Simulation summary

r2SCAN predicts that monoclinic C2CsO2 (space group C2/m, No. 12) has a calculated largest energy gap near the Fermi level of 3.055 eV and a calculated ε(lowest unoccupied) − ε(highest occupied) of 3.055 eV.

HSE06 gives mercury incorporated on the aluminum sublattice in rhombohedral AlIn2N4Sc (space group R3m, No. 160) (1 in 4) a calculated largest energy gap near the Fermi level of 1.082 eV, a calculated ε(lowest unoccupied) − ε(highest occupied) of 0.000 eV, a total magnetic moment per cell of 1 Bohr magnetons and a maximum site-projected spin moment of 0.200 Bohr magnetons.

HISS+SOC gives triclinic BiIn3Sb2Te9 (space group P1, No. 1) a calculated largest energy gap near the Fermi level of 0.380 eV and a calculated ε(lowest unoccupied) − ε(highest occupied) of 0.380 eV.

HSE03 gives gold incorporated on the titanium sublattice in anatase titanium dioxide (1 in 10) (remark: doubtful) a calculated largest energy gap near the Fermi level of 1.463 eV. Experiment gives undoped TiO2 (anatase, I41/amd) a band gap of 3.2 eV.